DFT results

Task: estimate the r²SCAN+rVV10 result for T′-Nd2CuO4 [I4/mmm].
Answer: ΔH_f -2.90 eV per atom

Q: What does r²SCANh give for the cesium sodium copper sulfide CsNaCu6S4 [P1]?
A: The computed band-gap energy is 1.47 eV.

Task: estimate the r²SCAN+rVV10 result for PdTeS [P21].
Answer: volume 23.4 Å^3/atom

Q: What does r2SCAN give for the titanium nitride Ti6N [C2/m]?
A: The volume is 15.4 Å^3/atom.

Q: What does r2SCAN give for the platinum silicide Pt5Si2 [I4/m]?
A: The ΔH_f is -0.69 eV per atom.

Task: estimate the r²SCAN+U fit to orders result for the iron molybdenum oxide FeMoO3 [Pnma] (transition: Curie).
Answer: T_C^MFA (total-energy mapping) 329 K

Q: What does r2SCAN give for the lanthanum molybdenum nitride La2Mo5N9 [P4/mmm]?
A: The bulk modulus B_0 is 250 GPa.

Task: estimate the vdW-DF-cx result for the tantalum selenide TaSe2 [P6_3/mmc].
Answer: volume 21.2 Å^3/atom
As measured, it has a volume of 21.58 Å³/atom (diffraction).